According to vdW-DF-cx, Nb1 Ru6 Ti5 (space group Immm, no. 71) (remark: doubtful: it includes the strain energy of another functional's geometry) has a formation energy of -0.70 eV/atom.

At the r2SCAN level, In2Ga2P2AsSb (space group C2) shows a formation energy of -0.34 eV/atom.

According to r2SCAN, Al2 Mn1 Mo1 Pt4 (space group P4mm, no. 99) (remark: doubtful: it includes the strain energy of another functional's geometry) has a formation energy of -0.64 eV/atom.

According to LDA, potassium tetrachloroaurate (space group C2/c, no. 15) (remark: doubtful: it includes the strain energy of another functional's geometry) has a formation energy of -1.08 eV/atom. In the lab, KAuCl4 (P21/c) shows a formation enthalpy of -609 kJ/mol (isoperibol solution calorimetry).

At the vdW-DF-cx level, Ga1 O3 Sb1 (space group R3m, no. 160) (remark: doubtful: it includes the strain energy of another functional's geometry) shows a formation energy of -1.63 eV/atom.

According to PET-OMat-S (machine-learned potential), Co6 Ni2 Pt1 (space group P-3m1, no. 164) has a formation energy of 0.04 eV/atom.

At the LDA level, Al4 Co1 Ir1 Pt2 (space group Cmmm, no. 65) (remark: doubtful: it includes the strain energy of another functional's geometry) shows a formation energy of -0.86 eV/atom.

At the TM level, Au1 In1 Pd1 Zr1 (space group F-43m, no. 216) shows a formation energy of -0.61 eV/atom.